Simulation summary

| formula | space group | case | lab value | theory | remark | volume [Å³/atom] |
|---|---|---|---|---|---|---|
| CuPt-ordered GaAlAs2 | R3m | at a pressure of 2 GPa | - | DFT-LDA | - | 21.7 |
| CaCd2Zn2Te5 | R3m | - | - | DFT (PBEsol) | - | 33.0 |
| Al2Ga3P3Se3 | Pm | - | - | r2SCAN meta-GGA | - | 22.4 |
| In2AlN2P | P3m1 | - | - | HISS | - | 16.4 |
| CaVB4 | P6/mmm | - | - | WC | - | 9.5 |
| NaSe2F2 | C2/m | - | - | DFT-LDA | - | 17.0 |
| Ta2Ru | P4/mmm | - | - | DFT (PBEsol) | - | 16.2 |
| CrNbWN3 | P3m1 | - | - | r2SCAN meta-GGA | not the ground state; doubtful | 9.8 |
| SOCl2 | P21/m | - | - | r²SCAN+D3(BJ) | - | 24.3 |
| V6PtMg | Pm-3 | - | - | MS-PBEl | - | 14.1 |
| InGaAs2 | Cm | - | - | DFT-LDA | - | 24.8 |
| ScSnIO6 | P312 | under biaxial strain of -1.2% in the (0001) plane | - | DFT (PBEsol) | - | 13.9 |
| SrPd2P4 | I4/mmm | - | - | HSE06 hybrid DFT | - | 19.3 |
| ScCu4Zn | F-43m | - | - | LDA+U | - | 12.9 |
| Rh2Sn3Pb | Fmm2 | at a pressure of 3 GPa | - | PET-MAD-S 1.6 (machine-learned potential) | - | 19.8 |
| K2PbSe2 | P-3m1 | - | - | r2SCAN meta-GGA | - | 33.2 |
| KNaZn2As2 | P-3m1 | - | - | DFT-LDA | - | 22.3 |
| Sr2CaPd3Si6 | C2/m | - | - | HSE06 hybrid DFT | - | 20.3 |
| Tl2CdF4 | I4/mmm | - | - | DFT (PBEsol) | - | 18.8 |
| Ir2Cu2Ag | C2/m | - | - | HSE06 hybrid DFT | - | 14.0 |
| wurtzite-derived Mg2PN3 | - | - | volume 10.87 Å³/atom (diffraction) | PET-MAD-S 1.6 (machine-learned potential) | - | 10.8 |
| YZrP2 | R-3m | - | - | r2SCAN meta-GGA | - | 20.4 |
| perovskite LiNiH3 | - | - | - | DFT-LDA | - | 6.4 |
| HfFeGa5 | P4/mmm | - | - | MS-B86bl | - | 15.7 |